DFT results

formula	symmetry	functional	magnetic moment [μB/atom]	expt.
GdPd3	Pm-3m	vdW-DF2	1.77	saturation moment per atom = 1.75 μB (cubic AuCu3 type, 1.8 K, isothermal magnetisation)